Calculated properties

| Crystal | Symmetry | Functional | Result | experiment |
|---|---|---|---|---|
| SrRh6Sn3Sb | P-6m2 | r²SCAN | N(EF) 0.35 per eV per atom | - |
| Sc6TaO12 | R-3, No. 148 | r²SCAN | average Bader charge of Sc 2.12 e; average Bader charge of Ta 3.04 e; average Bader charge of O -1.31 e | - |
| CaAg2MgCl6 | R3 | r²SCAN | energy above the convex hull 21 meV/atom; cohesive energy (E_coh) 3.44 eV atom⁻¹; D_calc 3.44 g cm⁻³ | - |
| Na5LiBr6 | C2/m, No. 12 | r²SCAN+rVV10 | ΔE(VB1–VB2) 0.00 eV | - |
| CH6ClNO | Pbcm, No. 57 | r²SCAN+rVV10 | electron occupation of the 2p subshell per carbon atom 3.1; occupied C 2p band center relative to the valence band maximum -4.52 eV; electron occupation of the 1s subshell per hydrogen atom 0.6; occupied H 1s band center relative to the valence band maximum -6.04 eV; electron occupation of the 2p subshell per oxygen atom 4.6; occupied O 2p band center relative to the valence band maximum -3.90 eV | - |
| AuI | Cmme | r²SCAN+rVV10 shifted to the HSE06 gap | calculated absorption onset relative to the band gap 1.16 eV; direct absorption onset at α = 10 μm⁻¹ 3.29 eV; α_dir(589 nm) 0.00 per μm; ideal solar cell efficiency for a 0.5 μm thick absorber with direct absorption only 2.6 % | - |
| Li4Cu3Cr3Sb2O16 | Cm, No. 8 | r²SCAN+U | net magnetization 0.1 μB/atom | - |
| K2SnSeS | P21/m, No. 11 | r²SCAN+rVV10 | electron DOS mass mde 0.69 m₀; effective density of states in the conduction band at room temperature 1.4e+19 cm⁻³; energy of the next conduction band above the lowest one 0.48 eV; effective mass of holes 1.7 m₀; density of states effective mass of holes 2.1 m₀; valence band effective density of states Nv at room temperature 7.4e+19 cm⁻³ | - |
| BaY4Ag5 | P4/mmm | r²SCAN | free-carrier plasma energy without interband screening 4.05 eV; smallest principal Drude plasma energy ħω_p 2.67 eV; lowest plasmon energy ħω_pl 10.94 eV; −ε′/ε″ (633 nm) 0.27; solar absorptance αs (opaque) 40 %; visible light transmittance of a 10 nm film 51 % | - |
| tetragonal NaNbO3 | P4/mbm | r²SCAN | cell volume per atom 12 Å³ per atom | NaNbO3 (Pbcm): volume 11.88 Å³/atom (diffraction) |
| Y3MgSc3S8 | R-3m, No. 166 | r²SCAN | Im ε_inter at ħω = 0.5 eV 6.6; Im ε_inter at ħω = 0.75 eV 2.1; Im ε_inter at ħω = 1 eV 1.4; Im ε_inter at ħω = 1.25 eV 2.8; Im ε_inter at ħω = 1.5 eV 3.7; Im ε_inter at ħω = 2 eV 1.5 | - |
| ScCu2Ge2 | I4/mmm, No. 139 | r²SCAN | 450 nm reflectance 47 %; 550 nm reflectance 53 %; 633 nm reflectance 56 %; 650 nm reflectance 56 % | - |